| crystal | symmetry | system | theory | result | experimental value |
|---|---|---|---|---|---|
| tetragonal PZT 50/50 | P4mm | - | GGA-PBEsol | mass per unit volume 7.968 g/cm^3; mean nearest-neighbour (NN) spacing 2.038 Å; a 5.634 Å; c 4.264 Å; Zr-site bond length averaged over the 6 nearest neighbours 2.101 Å | - |
| SnSiS4 | I-4 | - | GGA-PBEsol | mass per unit volume 3.100 g/cm^3; mean nearest-neighbour (NN) spacing 2.179 Å; a 5.668 Å; c 9.170 Å; Sn-site bond length averaged over the 4 nearest neighbours 2.424 Å | - |
| WNbS3Se | P3m1 | - | PBE+D3(BJ) | mass per unit volume 6.730 g/cm^3; mean nearest-neighbour (NN) spacing 2.456 Å; a 3.250 Å; c 12.19 Å; Nb-site bond length averaged over the 6 nearest neighbours 2.506 Å | - |
| rhombohedral ZnHfO₃ | R3c | - | GGA-PBEsol | mass per unit volume 8.442 g/cm^3; mean nearest-neighbour (NN) spacing 2.000 Å; a 5.274 Å; c 14.30 Å; Hf-site bond length averaged over the 6 nearest neighbours 2.085 Å | - |
| Hf6AlSiC4 | P-6m2 | - | GGA-PBEsol | mass per unit volume 11.12 g/cm^3; mean nearest-neighbour (NN) spacing 2.354 Å; a 3.266 Å; c 18.99 Å; mean first-shell distance ⟨R⟩ for the Hf site 2.277 Å | - |
| cubic ordered Hf₀.₂₅Zr₀.₇₅C | Pm3̄m | (110) in-plane biaxial strain of -2.4% | GGA-PBEsol | mass per unit volume 8.537 g/cm^3; mean nearest-neighbour (NN) spacing 2.271 Å; minimum first-shell coordination distance d_min of C 2.271 Å; maximum first-shell bond length around carbon 2.315 Å; relative change in the (110) interplanar spacing 1.355 % | - |
| ZrWS4 | P-6m2 | - | PBE+D3(BJ) | mass per unit volume 5.786 g/cm^3; mean nearest-neighbour (NN) spacing 2.484 Å; a 3.329 Å; c 12.06 Å; W-site bond length averaged over the 6 nearest neighbours 2.447 Å | - |
| NaFe2S4 | P2/m | - | GGA-PBE | mass per unit volume 3.350 g/cm^3; mean nearest-neighbour (NN) spacing 2.369 Å; a 5.637 Å; b-axis length 3.393 Å; c 6.813 Å; interaxial angle β in the conventional cell 90.51 degrees | - |
| orthorhombic Li₂AuAlN₂ | Pmn2₁ | - | GGA-PBE | mass per unit volume 6.103 g/cm^3; mean nearest-neighbour (NN) spacing 2.038 Å; a 2.927 Å; b-axis length 9.703 Å; c 5.095 Å; Au-site bond length averaged over the 7 nearest neighbours 2.605 Å | - |
| rhombohedral Pb₂Au₃Sb₃O₈ | R32 | - | GGA-PBE | mass per unit volume 9.742 g/cm^3; mean nearest-neighbour (NN) spacing 2.277 Å; a 8.932 Å; c 11.09 Å; Pb-site bond length averaged over the 8 nearest neighbours 2.754 Å | - |
| trigonal Mg₆S₅Se | P3m1 | - | DFT-LDA | mass per unit volume 2.378 g/cm^3; mean nearest-neighbour (NN) spacing 2.430 Å; a 3.995 Å; c 19.45 Å; Mg-site bond length averaged over the 4 nearest neighbours 2.442 Å | - |
| cubic GeTi₂O₄ | Fd3̄m | - | GGA-PBE | mass per unit volume 4.516 g/cm^3; mean nearest-neighbour (NN) spacing 2.086 Å; a 8.809 Å; Ti-site bond length averaged over the 6 nearest neighbours 2.078 Å | - |
| orthorhombic In₃AuP₄ | Pmmm | - | GGA-PBEsol | mass per unit volume 6.804 g/cm^3; mean nearest-neighbour (NN) spacing 2.711 Å; a 3.766 Å; b-axis length 3.838 Å; c 11.23 Å; Au-site bond length averaged over the 8 nearest neighbours 2.634 Å | - |
| tetragonal Sr₂VTaO₆ | P4/mmm | - | GGA-PBE | mass per unit volume 6.514 g/cm^3; mean nearest-neighbour (NN) spacing 2.155 Å; a 5.670 Å; c 3.989 Å; Ta-site bond length averaged over the 6 nearest neighbours 1.986 Å | - |
| monoclinic TaSi₃C₄ | Pm | - | GGA-PBEsol | mass per unit volume 4.168 g/cm^3; mean nearest-neighbour (NN) spacing 1.814 Å; a 6.477 Å; b-axis length 2.786 Å; c 7.528 Å; interaxial angle β in the conventional cell 113.3 degrees | - |
| orthorhombic germania | Pnma | - | GGA-PBE | mass per unit volume 4.410 g/cm^3; mean nearest-neighbour (NN) spacing 1.797 Å; a 5.081 Å; b-axis length 3.791 Å; c 8.181 Å; Ge-site bond length averaged over the 5 nearest neighbours 1.864 Å | GeO2 (rutile, P42/mnm): density 6.28 g/cm³ (298 K) |
| B2 MnPd | Pm3̄m | [001] axis strained uniaxially by -2% | GGA-PBEsol | mass per unit volume 9.389 g/cm^3; mean nearest-neighbour (NN) spacing 2.647 Å; minimum first-shell coordination distance d_min of Pd 2.647 Å; maximum first-shell bond length around palladium 2.647 Å; mean lateral strain ε_lat 1.307 % | - |
| Sc4Te3 | R-3m | - | PBE+D3(BJ) | mass per unit volume 5.350 g/cm^3; mean nearest-neighbour (NN) spacing 2.880 Å; a 3.921 Å; c 39.34 Å; mean first-shell distance ⟨R⟩ for the Sc site 2.888 Å | - |
| tetragonal indium tantalate | P4̄m2 | - | GGA-PBEsol | mass per unit volume 8.928 g/cm^3; mean nearest-neighbour (NN) spacing 2.026 Å; a 3.510 Å; c 5.432 Å; Ta-site bond length averaged over the 4 nearest neighbours 1.959 Å | - |
| monoclinic Zr₄Hf₃N₇ | C2/m | - | GGA-PBEsol | mass per unit volume 10.21 g/cm^3; mean nearest-neighbour (NN) spacing 2.242 Å; a 13.95 Å; b-axis length 3.199 Å; c 7.853 Å; interaxial angle β in the conventional cell 112.1 degrees | - |
| TaGe2 | I4/mmm | - | GGA-PBEsol | mass per unit volume 11.37 g/cm^3; mean nearest-neighbour (NN) spacing 2.750 Å; a 3.360 Å; c 8.445 Å; Ta-site bond length averaged over the 10 nearest neighbours 2.768 Å | TaGe2 (CrSi2 type, P6222): density 11.392 g/cm³ (X-ray density) |
| cubic Laves phase NbCr₂ | - | (001) in-plane biaxial strain of +1% | GGA-PBE | mass per unit volume 7.770 g/cm^3; mean nearest-neighbour (NN) spacing 2.584 Å; minimum first-shell coordination distance d_min of Cr 2.450 Å; maximum first-shell bond length around chromium 2.478 Å; relative change in the (001) interplanar spacing -1.300 % | unstrained NbCr2 (C15, Fd-3m): density 7.7 g/cm³ (298 K) |
| orthorhombic GeC₂O₆ | C222 | - | GGA-PBEsol | mass per unit volume 3.389 g/cm^3; mean nearest-neighbour (NN) spacing 1.421 Å; a 4.454 Å; b-axis length 8.235 Å; c 5.148 Å; C-site bond length averaged over the 4 nearest neighbours 1.391 Å | - |
| antiperovskite Ti₃InN | - | [110] axis strained uniaxially by +0.75% | GGA-PBEsol | mass per unit volume 6.322 g/cm^3; mean nearest-neighbour (NN) spacing 2.242 Å; minimum first-shell coordination distance d_min of N 2.055 Å; maximum first-shell bond length around nitrogen 2.086 Å; mean lateral strain ε_lat -0.332 % | unstrained Ti3InN (cubic, Pm-3m): density 6.15 g/cm³ (X-ray density) |
| L12 scandium trialuminide | - | (001) in-plane biaxial strain of +0.75% | GGA-PBE | mass per unit volume 2.987 g/cm^3; mean nearest-neighbour (NN) spacing 2.909 Å; minimum first-shell coordination distance d_min of Sc 2.909 Å; maximum first-shell bond length around scandium 2.925 Å; relative change in the (001) interplanar spacing -0.371 % | unstrained ScAl3 (Pm-3m): density 3.032 g/cm³ (X-ray density) |
| cubic Si₄GeC₃ | P4̄3m | (110) in-plane biaxial strain of -1% | GGA-PBE | mass per unit volume 3.597 g/cm^3; mean nearest-neighbour (NN) spacing 1.994 Å; minimum first-shell coordination distance d_min of Ge 2.213 Å; maximum first-shell bond length around germanium 2.218 Å; relative change in the (110) interplanar spacing 0.504 % | - |
| PtAu7 | Fm-3m | - | GGA-PBE | mass per unit volume 18.55 g/cm^3; mean nearest-neighbour (NN) spacing 2.920 Å; a 8.260 Å; Pt-site bond length averaged over the 12 nearest neighbours 2.920 Å | - |
| RbGeI3 | Pm-3m | - | r²SCAN | mass per unit volume 4.294 g/cm^3; mean nearest-neighbour (NN) spacing 3.210 Å; a 5.928 Å; Rb-site bond length averaged over the 12 nearest neighbours 4.192 Å | a = 5.994 Å (diffraction) |
| trigonal FeCo₂Si₆ | P3̄m1 | - | r²SCAN | mass per unit volume 5.021 g/cm^3; mean nearest-neighbour (NN) spacing 2.300 Å; a 3.760 Å; c 9.242 Å; Fe-site bond length averaged over the 8 nearest neighbours 2.309 Å | - |
| Ta3GeSi5 | Cm | - | GGA-PBE | mass per unit volume 9.288 g/cm^3; mean nearest-neighbour (NN) spacing 2.693 Å; a 8.898 Å; b-axis length 3.300 Å; c 9.911 Å; interaxial angle β in the conventional cell 111.8 degrees | - |
| rhombohedral WCu | R3̄m | - | GGA-PBEsol | mass per unit volume 14.80 g/cm^3; mean nearest-neighbour (NN) spacing 2.676 Å; a 2.676 Å; c 13.43 Å; Cu-site bond length averaged over the 12 nearest neighbours 2.698 Å | - |
| rhombohedral ordered Hg₀.₅Zn₀.₅Se | R3m | - | GGA-PBEsol | mass per unit volume 6.881 g/cm^3; mean nearest-neighbour (NN) spacing 2.499 Å; a 4.154 Å; c 20.53 Å; Se-site bond length averaged over the 4 nearest neighbours 2.556 Å | - |